Computed values

NiCl2 (nickel chloride) (No. 58)
functional: r2SCAN+U
average volume per atom: 19 A^3/atom
measured: NiCl2 (R-3m): volume = 20.31 Å³/atom (diffraction)

Cl3PS (No. 160)
functional: r2SCAN+D4
net spin moment: 0.0 μB per atom

Nd2AlO3N (I4mm)
functional: r2SCAN
remark: 4f levels left out
computed E_gap: 1.4 eV

BeAl2O4 (Fd-3m)
functional: HSE06
computed smallest direct band-gap energy Eg,dir: 8.64 eV
measured: BeAl2O4 (Pnma): band gap = 9.0 eV (single crystal, 300 K, estimate from VUV reflection and luminescence excitation spectra)

CuMnO5S (No. 12)
functional: r2SCAN
maximum atomic magnetic moment μ_max: 4.10 Bohr magnetons
saturation magnetic polarisation Js: 0.51 T
FM stabilisation energy against the most favourable competing order: 8 meV per magnetic atom

Rb2LiScF6 (Fm-3m)
functional: r2SCAN
formation enthalpy: -3.6 eV/atom

strontium lanthanum nickel arsenide SrLaNi2As2 (No. 194)
functional: r2SCAN
average volume per atom: 21 A^3/atom

CsGaGe2Te6 (No. 1)
functional: HSEsol
computed E_gap: 1.6 eV

Ba2Si5Se12 (P1)
functional: r2SCAN+rVV10
formation enthalpy: -0.9 eV/atom

BH6Li (No. 109)
functional: HSE06
computed E_gap: 8.0 eV

AlOCl (aluminum oxychloride) (No. 29)
functional: r2SCAN+D4
exfoliation energy (E_exf): 9.0 meV Å⁻²
isolated-layer ionization energy IE (work function if metallic): 8.48 eV
total magnetic moment per area of an isolated single layer: 0 μB per nm²
computed offset of the lowest direct gap above the band gap Eg in a free-standing single layer: 0.00 eV
computed Eg(monolayer) − Eg(bulk): 0.26 eV

GeTe2Tl (No. 15)
functional: r2SCAN+rVV10
formation enthalpy: -0.2 eV/atom